DFT results

WCrO₄ (tungsten chromium oxide) in Cmmm, (010) surface, 6.7 Å film by HSE03 (remark: not the ground state) => theoretical band gap 0.00 eV
(010) AlCuSeTe surface in Cc, 4.1 Å film by r2SCAN => theoretical band gap 2.70 eV
CaGeO3 perovskite in Pnma, (100) surface, 8.0 Å film by HSE06 => theoretical band gap 3.55 eV
Ni₅Si (nickel silicide), slab model of the (010) surface, about 11 Å thick, with Co for the outermost Ni by r2SCAN => theoretical band gap 0.00 eV
TiTaO₄ (titanium tantalum oxide) in P2/c, (001) surface, 5.0 Å film by r²SCAN+rVV10 (remark: doubtful: the gap is so narrow that the bands may be crossed or inverted) => theoretical band gap 0.13 eV
Ca2PdIn in P4/mmm, (110) surface, 9.9 Å film by LDA => theoretical band gap 0.00 eV
TaO₂I in Cmcm, isolated sheet, 1 layer by HSE06+D3 => theoretical band gap 1.56 eV
Sc₃In₂Se₆ (scandium indium selenide) in C2/m, (010) surface, 5.8 Å film by HSEsol => theoretical band gap 0.00 eV
TiVC (titanium vanadium carbide) in I4₁md by HSE06 => theoretical band gap 0.00 eV
(001) IrAsTe surface in P2₁/c, 15.5 Å film by LAK => theoretical band gap 0.50 eV
HfGeO4 in P21212, (010) surface, 10.0 Å film by r²SCAN+rVV10 => theoretical band gap 3.57 eV
K₂BeO₂ (potassium beryllium oxide) in P2₁/c, (010) surface, 11.5 Å film by PBEsol => theoretical band gap 2.01 eV
EuAl₂Ge₂ (europium aluminum germanide) in P3̄m1, (112̄0) surface, 8.4 Å film by r2SCAN => theoretical band gap 0.00 eV
HfNb2Sn in P21/m, (100) surface, 12.7 Å film by r2SCAN => theoretical band gap 0.00 eV
Al₃PAs₂ in P6₃mc by HSE06 => theoretical band gap 2.32 eV
(100) Rh₂LaSi₂N surface in I4/mmm, 6.0 Å film by HSE12s => theoretical band gap 0.00 eV
TlCl in Fm-3m, (001) surface, 15.8 Å film by HSE06 => theoretical band gap 3.50 eV; vs observed: bulk TlCl (Pm-3m): band gap = 3.2 eV (single crystal, luminescence excitation spectra)
HfSe₂ (hafnium selenide) in R3̄m, isolated sheet, 4 layers by HSE12 => theoretical band gap 1.36 eV; vs observed: bulk HfSe2 (CdI2-type layered hexagonal, P-3m1): band gap = 1.22 eV (single crystal, 300 K, optical absorption)
CsRbH2BrCl3 in C2 by r²SCAN50 => theoretical band gap 8.56 eV
BaAl₂Si₂ (barium aluminum silicide) in I4/mmm, (101) surface, 4.0 Å film by PBEsol => theoretical band gap 0.00 eV
Mn-Pt-Ni compound MnPt₄Ni₅ in P4/m, (110) surface, 8.4 Å film by PBEsol => theoretical band gap 0.00 eV
MgSi2O5 in Cmcm by HSE12s => theoretical band gap 6.70 eV
(100) NiCaCN surface in P4/nmm, 5.1 Å film by HSE06 => theoretical band gap 0.00 eV
Mg3La3IrPd2 in P-62m, (10-10) surface, 13.0 Å film by vdW-DF-C09 => theoretical band gap 0.00 eV
SrPo in Fm-3m by HISS+SOC => theoretical band gap 1.64 eV
KLiCrO₄ (potassium lithium chromium oxide) in I4̄, (100) surface, 5.5 Å film by PBEsol => theoretical band gap 3.05 eV
Sc₂InSe (scandium indium selenide) in P6₃/mmc by r²SCAN+SOC => theoretical band gap 0.00 eV
Sr3PdCu, (010) film, about 8 Å thick (on the ordered crystal's own axes), with Na for the outermost Sr by r2SCAN => theoretical band gap 0.00 eV
CsInBr₃ (cesium indium bromide) in P1̄, (001) surface, 8.7 Å film by sX-LDA => theoretical band gap 3.40 eV
Sr₂SnSb₂ (strontium tin antimonide) in P4/mbm, (100) surface, 4.1 Å film by PBEsol => theoretical band gap 0.00 eV
SnZn₂GeAs₄ in I4̄ by HSEsol => theoretical band gap 0.95 eV
SrAu₂AgGe (strontium gold silver germanide) in Imm2, (010) surface, 9.0 Å film by AM05 => theoretical band gap 0.00 eV